- barium oxide (space group P4/nmm): DFT-HSE06 calculated lowest direct bandgap 4.90 eV [experimental value: BaO (NaCl type, Fm-3m): smallest direct gap 3.98 eV (single crystal, 2 K, direct gap at X point)]
- strontium nitrate (space group P2<sub>1</sub>/c): DFT-HSE06 calculated lowest direct bandgap 5.63 eV
- lead tin oxide (Pb<sub>3</sub>SnO<sub>6</sub>) (space group R3): DFT-HSE06 calculated lowest direct bandgap 2.50 eV
- GaAl5Se6 (space group C2/m): DFT-HSE06 calculated lowest direct bandgap 1.98 eV, calculated SOC-corrected band gap 1.79 eV
- AuP<sub>5</sub>O<sub>13</sub> (space group Pc): DFT-HSE06 calculated lowest direct bandgap 3.73 eV, calculated SOC-corrected band gap 3.58 eV
- magnesium thioaluminate (space group P-3m1): HSE06+D3 calculated lowest direct bandgap 3.37 eV, volumetric mass density 2.48 g cm⁻³ [experimental value: MgAl2S4 (Pnma): band gap 4.33 eV (single crystal, 13 K, optical absorption)]
- orthorhombic strontium hafnate (space group Pnma): DFT-HSE06 calculated lowest direct bandgap 5.87 eV, calculated SOC-corrected band gap 5.76 eV [experimental value: SrHfO3 (Pnma): band gap 6.1 eV (film, spectroscopic ellipsometry)]
- orthorhombic calcium metagermanate perovskite: DFT-HSE06 calculated lowest direct bandgap 3.96 eV, calculated SOC-corrected band gap 3.89 eV
- stannous fluoride (space group Pbcn): DFT-HSE06 calculated lowest direct bandgap 4.36 eV
- lanthanum tungsten oxide (La<sub>2</sub>WO<sub>6</sub>) (space group I4<sub>1</sub>/acd): DFT-HSE06 calculated lowest direct bandgap 4.92 eV, calculated SOC-corrected band gap 4.77 eV, volumetric mass density 6.85 g cm⁻³, energy above the lowest-energy combination of other phases 25 meV/atom
- lanthanum gold molybdenum oxide (La<sub>3</sub>AuMo<sub>6</sub>O<sub>24</sub>) (space group P1): r2SCANh calculated lowest direct bandgap 2.87 eV, calculated SOC-corrected band gap 2.89 eV, volumetric mass density 5.04 g cm⁻³, energy above the lowest-energy combination of other phases 46 meV/atom
- barium digermanide (space group P4<sub>3</sub>32): DFT-HSE06 calculated lowest direct bandgap 0.55 eV, calculated SOC-corrected band gap 0.44 eV [experimental value: BaGe2 (orthorhombic, Pnma): band gap 1.0 eV]
- Li<sub>2</sub>Ba<sub>4</sub>Si<sub>4</sub>O<sub>12</sub>Te (space group I-42m): DFT-HSE06 calculated lowest direct bandgap 3.92 eV, calculated SOC-corrected band gap 3.72 eV
- SnGeTe<sub>2</sub> (space group P2<sub>1</sub>/c): DFT-HSE06 calculated lowest direct bandgap 0.91 eV
- ThCu2P2 (space group P-3m1): DFT-HSE06 calculated lowest direct bandgap 0.98 eV, calculated SOC-corrected band gap 0.35 eV
- Na2Al2Si2Te2Se5S (space group P-1): DFT-HSE06 calculated lowest direct bandgap 2.39 eV, calculated SOC-corrected band gap 2.27 eV
- lutetium bismuth oxide (LuBi<sub>3</sub>O<sub>6</sub>) (space group R-3): DFT-HSE06 calculated lowest direct bandgap 3.68 eV, calculated SOC-corrected band gap 3.37 eV, volumetric mass density 8.68 g cm⁻³, energy above the lowest-energy combination of other phases 66 meV/atom
- lithium beryllium gallium sulfide (LiBe<sub>2</sub>GaS<sub>4</sub>) (space group I-4): DFT-HSE06 calculated lowest direct bandgap 4.09 eV, volumetric mass density 2.78 g cm⁻³, energy above the lowest-energy combination of other phases 37 meV/atom
- zinc hafnium oxide (ZnHfO<sub>3</sub>) (space group R3c): DFT-HSE06 calculated lowest direct bandgap 5.34 eV, volumetric mass density 8.36 g cm⁻³, energy above the lowest-energy combination of other phases 73 meV/atom
- alumotantite (aluminum tantalate): DFT-HSE06 calculated lowest direct bandgap 5.07 eV, calculated SOC-corrected band gap 5.01 eV, volumetric mass density 7.55 g cm⁻³, energy above the lowest-energy combination of other phases 13 meV/atom [experimental value: density 7.47 g/cm³ (alumotantite)]
- bismuth hafnium tantalum oxide (BiHfTaO<sub>6</sub>) (space group Pna2<sub>1</sub>): DFT-HSE06 calculated lowest direct bandgap 4.99 eV
- ScAl<sub>2</sub>BO<sub>6</sub> (space group Pnma): DFT-HSE06 calculated lowest direct bandgap 6.76 eV
- Bi2Te3 (space group P-3c1): DFT-HSE06 calculated lowest direct bandgap 1.19 eV [experimental value: Bi2Te3 (R-3m): smallest direct gap 0.18 eV]
- tin silicide (SnSi<sub>9</sub>) (space group P2<sub>1</sub>): DFT-HSE06 calculated lowest direct bandgap 1.50 eV, calculated SOC-corrected band gap 0.94 eV